Computed values

| Formula | Symmetry | Case | Functional | Remark | Result | measured |
|---|---|---|---|---|---|---|
| Ag3TlGa2S6 | I-4 | on the lattice of Ag3TlGa2Se6 | DFT-PBEsol | - | VRH shear modulus G 20.32 GPa; Young's modulus (Voigt–Reuss–Hill average) 49.63 GPa; stiffness matrix element C11 48.24 GPa; stiffness matrix element C12 19.63 GPa; stiffness matrix element C13 20.78 GPa; stiffness matrix element C33 48.02 GPa | - |
| trigonal SnPt3Te8 | P-3m1, #164 | - | r2SCAN-L | doubtful: it includes the strain energy of another functional's geometry | formation energy per atom -0.31 eV/atom | - |
| hexagonal NbO2 | P63/mmc, #194 | - | r2SCAN+D3(BJ) | - | atomic volume 12.2 Å^3/atom | NbO2 (I41/a): volume = 11.72 Å³/atom (diffraction) |
| tetragonal Ni2W2Si3Ge | P4mm, #99 | applied [100]–[001] shear of +1.5% | optB88-vdW | - | DOS within ~0.2 eV of EF 0.753 states/eV per atom | - |
| In2Ga2P3As | Pm | +0.75% biaxial strain in the (001) plane | r2SCAN+rVV10 | - | orientationally averaged effective hole mass (harmonic average) 0.170 mₑ; ΔE vs. the undeformed cell 1.232 meV/atom; mean biaxial stress (tension positive) 1.145 GPa | - |
| tetragonal Ca2ZrS2Se2 | I4/mmm, #139 | - | WC | - | computed electronic band gap 0.00 eV | - |
| tetragonal SrC4O4 | I41/amd, #141 | - | MS0 | - | computed lowest direct bandgap 4.626 eV | - |
| monoclinic Na2PbHfSe4 | P2/m, #10 | - | PET-OMat-S (machine-learned potential) | - | atomic volume 26.1 Å^3/atom | - |
| monoclinic Zn4SeTe2S | Cm, #8 | +1.6% strain applied along the [001] axis | MACE-MPA-0 (machine-learned potential) | - | atomic volume 25.9 Å^3/atom | - |
| RuCo4Ni3 | Pmm2 | - | SevenNet-0 (machine-learned potential) | - | lowest optical phonon frequency at Γ (imaginary shown as negative) 59.37 cm^-1 | - |
| Sr4Al5Ga | Amm2 | - | SevenNet-0 (machine-learned potential) | - | formation energy per atom -0.26 eV/atom | - |
| cubic PdSe2 | Pa-3, #205 | -1% strain applied along the [010] axis | PBEsol+DMFT | - | maximum long-time d-shell magnetic moment in the paramagnetic phase 0.076 μ_B; largest instantaneous d-shell magnetic moment 0.894 μ_B; quasiparticle mass enhancement factor m*/mb 1.088 | - |
| tetragonal NaV2S2O | P4/mmm, #123 | - | MACE-MPA-0 (machine-learned potential) | - | atomic volume 17.9 Å^3/atom | - |
| orthorhombic Cu2SnS2Se | Cmc21, #36 | - | DFT-PBEsol | - | lowest optical phonon frequency at Γ (imaginary shown as negative) 41.93 cm^-1 | - |
| orthorhombic HfZrO4 | Cmmm, #65 | - | DFT-PBEsol | - | total (electronic + ionic) dielectric constant 30.3 | Hf0.5Zr0.5O2 (ferroelectric orthorhombic, Pca21): static permittivity = 40 (film, 10 nm, C-V measurement) |
| orthorhombic Co4SiGe | Pmn21, #31 | - | PET-OMat-S (machine-learned potential) | - | atomic volume 11.1 Å^3/atom | - |
| B11 TiAu | P4/nmm | +1.6% uniaxial strain along [001] | CHGNet 0.3.0 (machine-learned potential) | doubtful: it relaxed to a cell whose proportions differ from the given one's by over 8% | atomic volume 17.3 Å^3/atom | unstrained TiAu (Pm-3m): volume = 17.23 Å³/atom (diffraction) |
| cubic Ti4Co3IrBi4 | P-43m, #215 | - | evGW0@r2SCAN | - | strong-absorption edge at α = 10 × 10⁴ cm⁻¹ 2.203 eV; reflectivity at 589 nm 50.34 %; index of refraction at 589 nm 5.877; extinction coefficient κ (λ = 589 nm) 0.215; index of refraction at 193 nm 1.624; extinction coefficient κ (λ = 193 nm) 2.544 | - |
| hexagonal HfFeSb | P63mc, #186 | - | DFT (LDA) | doubtful: it includes the strain energy of another functional's geometry | formation energy per atom -0.45 eV/atom | - |
| hexagonal Cu2Ag | P63/mmc, #194 | - | vdW-DF2 | - | DOS within ~0.2 eV of EF 0.268 states/eV per atom | - |
| Cd3HgTe4 | Fmm2 | +1.5% uniaxial strain along [110] | GW (G0W0@r2SCAN) | - | computed lowest direct bandgap 1.091 eV | Cd0.75Hg0.25Te (alloy, F-43m): optical gap = 1.03 eV (film, electrodeposited, annealed at 300 C, optical absorption) |
| Nb4W2CoNi | R-3m | +1% biaxial strain in the (0001) plane | DFT (LDA) | - | magnetization M 0.08 μ_B/atom | - |
| monoclinic Bi2GaS4Cl | C2/m, #12 | at 1.5 GPa | DFT-PBEsol | doubtful: it relaxed to a cell whose proportions differ from the given one's by over 8% | computed lowest direct bandgap 1.189 eV | - |
| tetragonal Li2PbGeSe4 | I-42m, #121 | - | DFT-r2SCAN | - | formation energy per atom -0.85 eV/atom | - |